Computed values

crystal, symmetry, system, functional, remark, average volume per atom [Å³ per atom], expt.
hexagonal Mo1 S1 Te1, P-6m2, -, r2SCAN+D3(BJ), -, 21.3, -
hexagonal As2 Fe3 Ni3 Sb1, P-62m, -, rev-vdW-DF2, not the ground state, 13.4, -
monoclinic arsenic(III) selenide, C2/m, -3% uniaxial strain along [100], HSE06+D3(BJ), -, 21.8, unstrained As2Se3 (C2/m): volume = 23.13 Å³/atom (diffraction)
hexagonal Ba1 Ru1, P63/mmc, -, LAK, -, 31.9, -
Cs2KRbPt2C4, Cm, -, DFT-PBEsol, -, 26.6, -
Ta3CN2, P-62m, -, DFT-PBEsol, -, 10.8, -
monoclinic Ge4 Pd3 Pt1, Pm, -, PET-MAD-S 1.6 (machine-learned potential), -, 16.3, -
tetragonal Au1 N1 Pt1 Sr2, P4/mmm, -, DFT (LDA), -, 21.0, -